Q: What does r2SCAN give for Cu2GaSeS2 (space group Cc, no. 9)?
A: The atomic volume is 19.2 Å³/atom.

Task: estimate the r2SCAN+rVV10 result for C10H16I2N4S2Zn (space group P-1).
Answer: atomic volume 12.2 Å³/atom

Task: estimate the r2SCAN result for the Y-Ru-Pd compound Y6RuPd5 (space group Cmmm, no. 65).
Answer: atomic volume 21.1 Å³/atom

Task: estimate the r2SCAN result for the Ba-Ir-Zn compound Ba3Ir2Zn7 (space group I4/mmm, no. 139).
Answer: atomic volume 26.3 Å³/atom

Q: What does r2SCAN+rVV10 give for Tl2Hg2ZrCl6 (space group C2/m)?
A: The atomic volume is 29.6 Å³/atom.

Task: estimate the r2SCAN result for KV2IO8 (space group C2/m, no. 12).
Answer: atomic volume 16.6 Å³/atom

Task: estimate the r2SCAN+U+rVV10 result for Rb3KCr2Cl9 (rubidium potassium chromium chloride) (space group P-3m1, no. 164).
Answer: atomic volume 27.5 Å³/atom

Task: estimate the r2SCAN result for the V-Ru compound V2Ru (space group Cmcm, no. 63).
Answer: atomic volume 13.2 Å³/atom

Task: estimate the r2SCAN result for Ba2AlGe3 (barium aluminum germanide) (space group Pmm2, no. 25).
Answer: atomic volume 28.1 Å³/atom

Q: What does r2SCAN give for Y4Ni11In20 (space group C2/m)?
A: The atomic volume is 18.8 Å³/atom.
Measurements on it find a volume of 18.91 Å³/atom (diffraction).

Q: What does r2SCAN give for the Pt-Cu-Au compound Pt2Cu2Au (space group Cmmm, no. 65)?
A: The atomic volume is 14.6 Å³/atom.

Q: What does r2SCAN give for Ag5Au6Al (space group Cmmm)?
A: The atomic volume is 17.1 Å³/atom.

Task: estimate the r2SCAN+rVV10 result for C12H12N10NiO4S2 (space group P-1, no. 2).
Answer: atomic volume 10.8 Å³/atom
In experiments on C12H12N10NiO4S2 (P-1), the volume is 11.49 Å³/atom (293 K, diffraction).

Task: estimate the r2SCAN+U result for Cu3B7O13Br (space group F-43c, no. 219).
Answer: atomic volume 8.9 Å³/atom
When Cu3B7O13Br (F-43c) is measured, the volume is 8.90 Å³/atom (diffraction).

Task: estimate the r2SCAN+rVV10 result for RaIn2Te4 (space group I422).
Answer: atomic volume 38.9 Å³/atom

Q: What does r2SCAN give for the Ca-Mg-Ir compound CaMg8Ir4 (space group I4/mmm, no. 139)?
A: The atomic volume is 18.3 Å³/atom.

Task: estimate the r2SCAN+U result for LiMg14MnO16 (lithium magnesium manganese oxide) (space group Pmmm, no. 47).
Answer: atomic volume 9.3 Å³/atom

Q: What does r2SCAN give for K3Pa2NpN6 (potassium protactinium neptunium nitride) (space group C2/m, no. 12)?
A: The atomic volume is 17.7 Å³/atom.

Q: What does r2SCAN+rVV10 give for C4H6N7NaO2 (space group P2_1/c, no. 14)?
A: The atomic volume is 9.4 Å³/atom.
Measurements on it find a volume of 9.84 Å³/atom (163 K, diffraction).

Q: What does r2SCAN give for the Ba-Sn-Bi compound BaSn4Bi (space group Immm, no. 71)?
A: The atomic volume is 31.9 Å³/atom.

Q: What does r2SCAN give for the V-W-Zn compound V2WZn (space group P4/mmm, no. 123)?
A: The atomic volume is 14.2 Å³/atom.

Q: What does r2SCAN give for the Pd-Pt-Cu compound Pd3PtCu12 (space group P4/mmm, no. 123)?
A: The atomic volume is 12.4 Å³/atom.

Q: What does r2SCAN+U give for Rb2PbCoF6 (rubidium lead cobalt fluoride) (space group C2/m, no. 12)?
A: The atomic volume is 17.4 Å³/atom.

Task: estimate the r2SCAN result for Cs2MgF4 (cesium magnesium fluoride) (space group I4/mmm, no. 139).
Answer: atomic volume 18.4 Å³/atom

Task: estimate the r2SCAN result for La4Cu2Ag5 (space group P2/m).
Answer: atomic volume 24.7 Å³/atom

Q: What does r2SCAN+rVV10 give for Ir2Se2BrCl (space group Pmm2)?
A: The atomic volume is 22.1 Å³/atom.

Task: estimate the r2SCAN result for Ca2RuPdN (calcium ruthenium palladium nitride) (space group P4/mmm, no. 123).
Answer: atomic volume 18.2 Å³/atom

Q: What does r2SCAN give for the Mo-Fe-Pt compound Mo2FePt (space group P4/mmm, no. 123)?
A: The atomic volume is 14.3 Å³/atom.

Q: What does r2SCAN give for AgCoSe2 (space group P21/m)?
A: The atomic volume is 20.1 Å³/atom.

Q: What does r2SCAN give for UGeS (space group P4/nmm)?
A: The atomic volume is 21.1 Å³/atom.
In experiments on it, the volume is 20.11 Å³/atom (diffraction).

Task: estimate the r2SCAN result for Nb3Fe8Ni (space group R3m).
Answer: atomic volume 13.1 Å³/atom

Q: What does r2SCAN+rVV10 give for ZnC (zinc carbide) (space group P6_3/mmc, no. 194)?
A: The atomic volume is 13.2 Å³/atom.